Calculated properties

Calculations on Ti2CS MAX phase with OFR2 yield a longitudinal velocity of sound of 8.97 km/s, a shear wave velocity of 5.45 km/s and a T_Debye of 775 K. When Ti2CS (P63/mmc) is measured, the longitudinal speed of sound is 8200 m/s (polycrystal), the transverse speed of sound is 5.248 km/s (polycrystal) and the Debye temperature is 765 K (hexagonal 211 MAX phase, ceramic, calorimetric, specific heat).

Calculations on cubic perovskite KTO with PBE+D3 yield a longitudinal velocity of sound of 7.24 km/s, a shear wave velocity of 4.27 km/s and a T_Debye of 597 K. In the lab, it shows a Debye temperature of 311 K (single crystal).

Calculations on hcp Ru (P63/mmc) with vdW-DF3-opt2 yield a longitudinal velocity of sound of 6.98 km/s, a shear wave velocity of 4.07 km/s and a T_Debye of 563 K. Measurements on Ru (P63/mmc) find a longitudinal speed of sound of 6530 m/s, a transverse speed of sound of 3.93 km/s (single crystal, 295 K) and a Debye temperature of 600 K (0 K).

Calculations on hafnium indium carbide MAX phase with BLYP yield a longitudinal velocity of sound of 4.55 km/s, a shear wave velocity of 2.73 km/s and a T_Debye of 340 K. Experimentally, it has a Debye temperature of 330 K (211 MAX phase, calorimetric).

With BLYP, we obtain for hcp dysprosium a longitudinal velocity of sound of 2.89 km/s, a shear wave velocity of 1.66 km/s and a T_Debye of 171 K. When it is measured, the longitudinal speed of sound is 2960 m/s (hcp, 293 K), the transverse speed of sound is 1.733 km/s (293 K) and the Debye temperature is 158 K (298 K, calorimetric).

With revTPSS, we obtain for Nb2AlC MAX phase (No. 194) a longitudinal velocity of sound of 7.34 km/s, a shear wave velocity of 4.34 km/s and a T_Debye of 587 K. Measurements on Nb2AlC (P63/mmc) find a longitudinal speed of sound of 7165 m/s (211 MAX phase), a transverse speed of sound of 4306 m/s (211 MAX phase) and a Debye temperature of 540 K (211 MAX phase, calorimetric).

Calculations on zincblende aluminum phosphide (No. 216) with AM05 yield a longitudinal velocity of sound of 7.92 km/s, a shear wave velocity of 4.45 km/s and a T_Debye of 534 K. In the lab, AlP (F-43m) shows a Debye temperature of 687 K (300 K).

With rVV10, we obtain for face-centered cubic iridium a longitudinal velocity of sound of 5.28 km/s, a shear wave velocity of 3.10 km/s and a T_Debye of 413 K. Experimentally, it has a longitudinal speed of sound of 5380 m/s (fcc, 293 K), a transverse speed of sound of 3050 m/s (fcc) and a Debye temperature of 429.62 K (from elastic constants, zero-temperature value, extrapolated from 4 K).

Calculations on HfRh (No. 221) with vdW-DF-cx yield a longitudinal velocity of sound of 4.05 km/s, a shear wave velocity of 1.30 km/s and a T_Debye of 155 K. Experimentally, HfRh (phase not stated) has a Debye temperature of 270 K (calorimetric, annealed 3 h at 1600 C).

Calculations on L12 Cu3Au (No. 221) with revTPSS yield a longitudinal velocity of sound of 4.51 km/s, a shear wave velocity of 2.20 km/s and a T_Debye of 310 K. In the lab, it shows a Debye temperature of 285 K (calorimetric, ordered).

With r2SCAN, we obtain for V2CAs (P63/mmc) a longitudinal velocity of sound of 7.64 km/s, a shear wave velocity of 4.41 km/s and a T_Debye of 637 K. Measurements on V2CAs (P63/mmc) find a Debye temperature of 444 K (211 MAX phase, calorimetric).

Calculations on beta-iron(II) selenide (No. 129) with revPBE+D3 yield a longitudinal velocity of sound of 3.70 km/s, a shear wave velocity of 2.26 km/s and a T_Debye of 276 K. In the lab, it shows a Debye temperature of 200 K (roughly, from the speeds of sound, on a single crystal).

With r2SCAN, we obtain for PrNi5 (No. 191) a longitudinal velocity of sound of 5.29 km/s, a shear wave velocity of 2.79 km/s and a T_Debye of 386 K. Experiment gives it a Debye temperature of 334 K (calorimetric).

With BEEF-vdW, we obtain for Heusler Ni2NbSn a longitudinal velocity of sound of 4.89 km/s, a shear wave velocity of 2.05 km/s and a T_Debye of 267 K. Experimentally, Ni2NbSn (Fm-3m) has a Debye temperature of 208 K (Heusler).

With r2SCAN, we obtain for FeGa3 (iron trigallide) (No. 136) a longitudinal velocity of sound of 5.55 km/s, a shear wave velocity of 3.26 km/s and a T_Debye of 429 K. In experiments on it, the Debye temperature is 382 K (single crystal, calorimetric, T^3 term of heat capacity below 3 K).

With BEEF-vdW, we obtain for TlGaTe2 (thallium gallium telluride) (No. 140) a longitudinal velocity of sound of 2.35 km/s, a shear wave velocity of 1.34 km/s and a T_Debye of 135 K. In experiments on it, the Debye temperature is 155 K (TlSe type).

Calculations on cubic zirconium carbide with r2SCAN+rVV10 yield a longitudinal velocity of sound of 8.41 km/s, a shear wave velocity of 5.14 km/s and a T_Debye of 718 K. In the lab, ZrC (Fm-3m) shows a longitudinal speed of sound of 8.24 km/s (298 K) and a Debye temperature of 649 K (calorimetric, per gram-atom of alloy, low-temperature heat capacity).

Calculations on epsilon-FeSi (P213) with optB86b-vdW yield a longitudinal velocity of sound of 8.05 km/s, a shear wave velocity of 4.75 km/s and a T_Debye of 706 K. As measured, it has a Debye temperature of 690 K (from elastic constants, ultrasonic elastic constants).

Calculations on alpha-Sm (R-3m) with RPBE yield a longitudinal velocity of sound of 2.98 km/s, a shear wave velocity of 1.76 km/s and a T_Debye of 176 K. When it is measured, the longitudinal speed of sound is 2.89 km/s, the transverse speed of sound is 1.64 km/s and the Debye temperature is 169 K (low-temperature limit).

With PBE, we obtain for B33 ZrNi (Cmcm) a longitudinal velocity of sound of 5.04 km/s, a shear wave velocity of 2.23 km/s and a T_Debye of 287 K. In the lab, it shows a Debye temperature of 270 K (CrB type).

Calculations on fcc lead with vdW-DF-cx yield a longitudinal velocity of sound of 2.38 km/s, a shear wave velocity of 1.07 km/s and a T_Debye of 113 K. In experiments on Pb (Fm-3m), the longitudinal speed of sound is 2160 m/s (rolled), the transverse speed of sound is 700 m/s (rolled) and the Debye temperature is 88 K (fcc).

With BEEF-vdW, we obtain for CdSb-type zinc monoantimonide a longitudinal velocity of sound of 3.57 km/s, a shear wave velocity of 2.09 km/s and a T_Debye of 232 K. Measurements on it find a longitudinal speed of sound of 4.088 km/s (polycrystal, 295 K, ultrasonic pulse-echo), a transverse speed of sound of 2.206 km/s (polycrystal, 295 K, ultrasonic pulse-echo) and a Debye temperature of 248 K (orthorhombic ZnSb, single crystal, calorimetric, heat capacity).

With SCAN, we obtain for galena (PbS) (Fm-3m) a longitudinal velocity of sound of 3.65 km/s, a shear wave velocity of 2.11 km/s and a T_Debye of 227 K. Experimentally, PbS (Fm-3m) has a longitudinal speed of sound of 3.649 km/s (295 K, Voigt-Reuss-Hill average of measured elastic constants), a transverse speed of sound of 1910 m/s (NaCl type) and a Debye temperature of 228 K.

Calculations on NiTa2O6 (nickel tantalate) (No. 136) with r2SCAN+U yield a longitudinal velocity of sound of 6.33 km/s, a shear wave velocity of 3.37 km/s and a T_Debye of 488 K.

With r2SCAN, we obtain for Fe3Si (Fm-3m) a longitudinal velocity of sound of 5.76 km/s, a shear wave velocity of 2.62 km/s and a T_Debye of 345 K. As measured, it has a Debye temperature of 437 K (calorimetric).

With LAK, we obtain for Co2Al5 (P63/mmc) a longitudinal velocity of sound of 7.64 km/s, a shear wave velocity of 4.57 km/s and a T_Debye of 628 K. When it is measured, the Debye temperature is 601 K (single crystal, calorimetric, relaxation calorimetry).

With PBE+D3, we obtain for gamma-lithium aluminum oxide a longitudinal velocity of sound of 7.93 km/s, a shear wave velocity of 4.37 km/s and a T_Debye of 661 K. As measured, LiAlO2 (phase not stated) has a Debye temperature of 676 K (calorimetric, low-temperature heat capacity).

With r2SCAN, we obtain for Cr3Ir (Pm-3n) a longitudinal velocity of sound of 5.34 km/s, a shear wave velocity of 3.12 km/s and a T_Debye of 436 K. As measured, it has a Debye temperature of 449 K (calorimetric, specific heat).

Calculations on barium-I with optB86b-vdW yield a longitudinal velocity of sound of 2.13 km/s, a shear wave velocity of 1.26 km/s and a T_Debye of 102 K. Experiment gives it a longitudinal speed of sound of 2080 m/s, or 2.08 km/s (295 K), a transverse speed of sound of 1160 m/s (W type (bcc)) and a Debye temperature of 110 K (compiled low-temperature limit).

With BEEF-vdW, we obtain for A15 V3Ir a longitudinal velocity of sound of 6.16 km/s, a shear wave velocity of 3.41 km/s and a T_Debye of 471 K. As measured, it has a Debye temperature of 460 K (calorimetric, specific heat).

With LDA, we obtain for ZnWO4 (P2/c) a longitudinal velocity of sound of 5.65 km/s, a shear wave velocity of 2.77 km/s and a T_Debye of 420 K.

With revPBE+D3, we obtain for Nd2Zr2O7 (Fd-3m) a longitudinal velocity of sound of 6.68 km/s, a shear wave velocity of 3.74 km/s and a T_Debye of 515 K. When it is measured, the Debye temperature is 514 K (pyrochlore, powder, calorimetric, heat capacity).